DFT results

Task: estimate the SevenNet-l3i5 (machine-learned potential) result for orthorhombic Mg₆SiGe₃ [Immm, #71].
Answer: aggregate shear-wave velocity VS 1.971 km/s and elastic Debye temperature θD 244.6 K

Q: What does DFT (r2SCAN) give for monoclinic K₅Br₄I [C2/m, #12]?
A: The ΔEf is -2.0 eV per atom.

Task: estimate the DFT (r2SCAN) result for UCr2 [Fd-3m].
Answer: calculated bandgap energy 0.0 eV

Task: estimate the DFT (r2SCAN) result for cubic calcium metasilicate perovskite [Pm3̄m, #221] (biaxially strained by -1.5% in the (001) plane) (remark: doubtful).
Answer: harmonic mean of the directional hole effective masses 0.893 m₀

Task: estimate the DFT-PBEsol result for rhombohedral YCr₂AlO₆ [R3, #146] (R3 ordered phase, 12% dissimilar pairs) (remark: not the ground state).
Answer: net spin moment 0.6 μ_B/atom

Q: What does BLYP give for orthorhombic Mg₂Cd₂SeTe₃ [Amm2, #38] (remark: doubtful: it includes the strain energy of another functional's geometry)?
A: The ΔEf is -0.8 eV per atom.

Task: estimate the DFT-PBEsol result for chalcopyrite copper indium telluride.
Answer: ΔEf -0.2 eV per atom
Experiment gives it a formation enthalpy of -107.1 kJ/mol.

Q: What does HSE06+D3 give for orthorhombic SO₂ (sulfur dioxide) [Aea2, #41] (uniaxial [010] strain of -1%)?
A: The unit-cell edge length a is 6.121 Å, the lattice parameter b is 5.895 Å, the length of lattice vector c is 6.290 Å, the volumetric mass density is 1.874 g cm⁻³, the average nearest-neighbor distance is 1.423 Å and the d_min(S–first shell) is 1.423 Å.
In the lab, SO2 (Aea2) shows a = 6.07, b = 5.94, c = 6.14 Å (143 K, diffraction, on the paper's own axes). In the lab, unstrained SO2 (phase not stated) shows a density of 1.9 g/cm³.

Q: What does TASK give for monoclinic SnBi₄S₇ [Cm, #8] (-4.5% strain along [100], no Poisson relaxation)?
A: The calculated minimum direct band gap is 0.974 eV.

Task: estimate the DFT (r2SCAN) result for tetragonal Mn₂RuGa [P4/mmm, #123] (at 2 GPa).
Answer: cell volume per atom 14 Å³ per atom

Q: What does hybrid DFT (HSE06) give for orthorhombic Ga₂Al₃PAs₄ [Imm2, #44] (using the In₂Al₃PAs₄ cell parameters)?
A: The calculated minimum direct band gap is 1.631 eV.

Q: What does r2SCAN+D3(BJ) give for triclinic C₁₂H₁₄N₄O₆Zn [P1̄, #2]?
A: The average electron effective mass is 1.77 m₀.

Task: estimate the hybrid DFT (HSE06) result for trigonal Fe₆CN₂ [P3̄1m, #162] (at 5 GPa) (remark: doubtful: the run may have ended in a false, metastable or unconverged electronic or spin state).
Answer: net spin moment 1.7 μ_B/atom

Q: What does DFT-PBEsol give for orthorhombic KTlInF₇ [Imma, #74] (Imm2 ordered phase, 0% dissimilar pairs)?
A: The cell volume per atom is 16 Å³ per atom.

Q: What does PET-OMat-S+D3(BJ) (machine-learned potential) give for trigonal Ga₄NP₃ [P3m1, #156] (at 12 GPa)?
A: The cell volume per atom is 16 Å³ per atom.

Q: What does hybrid DFT (HSE06) give for cubic Ca₂ScTaO₆ [Fm3̄m, #225] (remark: doubtful: two programs disagree under PBEsol)?
A: The calculated bandgap energy is 4.8 eV.

Q: What does PBEsol+DMFT give for hexagonal Ti₄NiGaN₂ [P6̄m2, #187]?
A: The largest persistent d-electron local moment in the paramagnet is 0.111 μ_B, the maximum equal-time d-shell moment is 1.549 μ_B and the m*/m_band is 1.214.

Q: What does HISS give for Hf6NiBi2 [P-62m]?
A: The calculated bandgap energy is 0.0 eV.

Q: What does DFT-PBEsol give for orthorhombic PbZn₂O₃ [Immm, #71]?
A: The average electron effective mass is 0.93 m₀.

Task: estimate the r2SCAN+rVV10 result for rhombohedral RbK₂Cu₃P₂ [R3̄m, #166] (uniaxial [112̄0] strain of +1.5%) (remark: doubtful).
Answer: average electron effective mass 0.40 m₀

Q: What does DFT-PBEsol give for monoclinic Hf₂Ru₃Ni₄ [C2/m, #12]?
A: The ΔEf is -0.3 eV per atom.

Q: What does DFT (LDA) give for tetragonal MgHfRh₄Zn₂ [I4mm, #107] (remark: doubtful: it includes the strain energy of another functional's geometry)?
A: The relative energy vs. the P4/mmm ordering with 100% heteroatomic pairs is 0.722 meV per atom.

Q: What does PET-MAD-S 1.6 (machine-learned potential) give for orthorhombic CsNa₂CdF₅ [Immm, #71]?
A: The cell volume per atom is 17 Å³ per atom.

Q: What does DFT-PBEsol give for rhombohedral bismuth (+2% biaxial strain in (101̄0), no Poisson relaxation)?
A: The electronic DOS in a window of about ±0.2 eV centered on the Fermi energy is 0.103 states/eV per atom, the strain energy is 6.528 meV per atom and the mean in-plane stress (negative in compression) is 1.585 GPa.

Q: What does DFT (LDA) give for monoclinic C₂₆H₁₂Br₄FeO₂S₁₂ [C2/c, #15] (biaxially strained by +2% in the (001) plane)?
A: The net spin moment is 0.1 μ_B/atom.

Task: estimate the r2SCAN+D3(BJ)-ATM result for monoclinic AuBiTe [C2/c, #15] (biaxially strained by +2.4% in the (001) plane).
Answer: strain energy 7.960 meV per atom and mean in-plane stress (negative in compression) 1.718 GPa

Q: What does MACE-MPA-0 (machine-learned potential) give for Al5PAs3Sb [C222] (C2 order with 40% unlike pairs)?
A: The Hill shear modulus is 34.23 GPa, the Young's modulus E in the Hill approximation is 89.49 GPa, the maximum zone-centre vibrational frequency of the computational cell is 381.7 cm⁻¹, the polycrystalline Poisson's ratio ν (Hill average) is 0.307, the empirically estimated Vickers hardness is 5.169 GPa and the aggregate compressional wave velocity VP is 5.869 km/s.

Task: estimate the DFT-PBEsol result for RhIn3 [P42/mnm] (at 8 GPa).
Answer: electronic DOS in a window of about ±0.4 eV centered on the Fermi energy 0.252 states/eV per atom

Q: What does DFT (r2SCAN) give for trigonal InMnVF₆ [P312, #149]?
A: The cell volume per atom is 16 Å³ per atom.

Q: What does PBEsol+D3(BJ) give for rhombohedral CS₁₄ [R3̄m, #166] (at 4.5 GPa) (remark: without LO-TO splitting)?
A: The highest phonon wavenumber at q = 0 (without LO–TO splitting) is 1519 cm⁻¹.

Q: What does DFT (LDA) give for orthorhombic Li₈SnSiO₈ [Amm2, #38] (remark: doubtful)?
A: The harmonic mean of the directional hole effective masses is 5.602 m₀.

Q: What does DFT (r2SCAN) give for CuZnGa2 [Cmcm] (-3% biaxial strain in the (010) plane)?
A: The first-shell Cu bond distance (max.) is 2.665 Å and the out-of-plane strain ε⊥ for the (010) orientation is 2.521 %.